DFT results

## SnAl4SiO10 (Amm2)
HSE06@PBE results
calculated smallest direct gap: 5.527 eV

## SnGe3Te4 (Cmmm)
PET-OMat-S (machine-learned potential) results
energy of formation: -0.12 eV per atom

## TaAlBa2O6 (P4/mmm)
r2SCAN results
remark: doubtful
hole mass (harmonic mean over directions): 1.529 m_e

## hexagonal Co2Ge
SCAN results
density of states within about 0.2 eV of the Fermi level: 0.846 states/eV per atom

## AlCuRuNb (Pmmm), biaxially strained by +2.4% in the (001) plane, cell otherwise fixed
r2SCAN results
density of states within about 0.2 eV of the Fermi level: 0.468 states/eV per atom
mean Fermi velocity: 5.259 10⁵ m/s
energy relative to the unstrained cell: 24.21 meV/atom
mean in-plane stress, positive in tension: 10.70 GPa

## In2SeS (P-6m2)
r2SCAN+rVV10 results
volume: 28.0 Å³ per atom

## CeLi8O6 (R-3)
PBEsol results
lattice constant a: 5.580 Å
lattice constant c: 16.02 Å
density: 3.364 g/cm³
mean distance to the nearest neighbour: 1.939 Å
experiment: a = 5.643, c = 16.027 Å (X-ray diffraction)

## Ti3SiO4 (Imm2)
r2SCAN results
remark: doubtful: it includes the strain energy of another functional's geometry
energy of formation: -2.23 eV per atom

## Ga2CaP2 (P63/mmc), at 2 GPa
LDA results
volume: 19.6 Å³ per atom

## NiAs-type MoN (P63/mmc), +1.6% biaxial strain in the (11-20) plane
PBEsol results
density of states within about 0.2 eV of the Fermi level: 0.491 states/eV per atom
mean Fermi velocity: 6.732 10⁵ m/s
energy relative to the unstrained cell: 11.81 meV/atom
mean in-plane stress, positive in tension: 12.08 GPa

## W4VSi10 (I4/mmm)
PET-OMAD-S (machine-learned potential) results
shear modulus (Hill average): 163.7 GPa
Young's modulus (Hill average): 388.3 GPa
elastic constant C11: 368.6 GPa
elastic constant C12: 125.7 GPa
elastic constant C13: 95.33 GPa
elastic constant C33: 494.6 GPa

## zincblende MgS
PBEsol results
energy relative to the rocksalt structure: 78.26 meV/atom

## Pb2Cs2Cl3Br3 (P-4m2), at 4 GPa
PBEsol results
volume: 33.4 Å³ per atom

## Ni
PBE results
net moment: 0.64 μB per atom
experiment: saturation moment per atom 0.6 μB (bulk value)

## FeSe (R-3m)
PBEsol results
net moment: 0.00 μB per atom

## cubic Rb2SiF6
PBE results
remark: without LO-TO splitting
top optical phonon: 686 cm⁻¹
experiment: highest zone-centre phonon 732 cm⁻¹ (powder, infrared absorption in Nujol mull)

## Cd2SeTe (R-3m)
PBEsol+D3 results
remark: doubtful: it includes the strain energy of another functional's geometry
energy of formation: -0.35 eV per atom

## hexagonal close-packed La
PET-OMat-S (machine-learned potential) results
volume: 37.6 Å³ per atom
experiment: La (Fm-3m): volume 37.03 Å³/atom (diffraction)

## CdSb (F-43m)
r2SCAN results
density of states within about 0.2 eV of the Fermi level: 0.839 states/eV per atom
mean Fermi velocity: 5.949 10⁵ m/s

## MgPb4S4Se (Cm)
PET-OMat-S (machine-learned potential) results
lowest optical phonon at the zone centre (negative if imaginary): 39.64 cm⁻¹

## TaV6N7 (R-3)
PBEsol results
density of states within about 0.4 eV of the Fermi level: 0.680 states/eV per atom

## ZrSi3Ge4 (P3m1)
rSCAN results
remark: doubtful: the gap is so narrow that the bands may be crossed or inverted
calculated smallest direct gap: 0.590 eV

## 51R-SiC (R3m)
PBEsol results
energy of formation: -0.27 eV per atom
experiment: SiC (phase not stated): formation enthalpy -65.3 kJ/mol (298 K, marked uncertain)

## Pb3S2Se (P-3m1)
PET-MAD-S 1.6 (machine-learned potential) results
energy of formation: -0.70 eV per atom

## 2H-GaP, (0001) biaxial strain, ε = +1.5%
GFN1-xTB (tight binding) results
volume: 23.1 Å³ per atom
experiment: unstrained GaP (F-43m): volume 20.24 Å³/atom (diffraction)

## normal spinel Mg2SnO4 (Fd-3m)
WC results
volume: 11.5 Å³ per atom

## SnO2 (P3221)
LAK results
mean electron mass: 0.33 electron masses
experiment: SnO2 (P42/mnm): electron mass 0.3 m_e (density-of-states)

## Ba2S3 (I41md), [001] axis strained uniaxially by +4.5%
GW (G0W0@PBE) results
calculated smallest direct gap: 3.010 eV

## Ge5Si3C2 (R3m), (0001) biaxial strain, ε = -1.5%
MACE-MPA-0 (machine-learned potential) results
energy relative to the unstrained cell: 3.954 meV/atom
mean in-plane stress, positive in tension: -2.350 GPa

## HfO2 (P42/nmc), (001) biaxial strain, ε = -2.4%
MACE-MPA-0 (machine-learned potential) results
volume: 10.8 Å³ per atom
experiment: unstrained HfO2 (P21/c): volume 11.53 Å³/atom (diffraction)

## rock-salt TaC (Fm-3m)
PBE results
remark: without LO-TO splitting
top optical phonon: 539 cm⁻¹

## MnNBr (P-6m2), at 4 GPa
r2SCANh results
remark: not the ground state
largest spin moment on one atom: 4.462 μB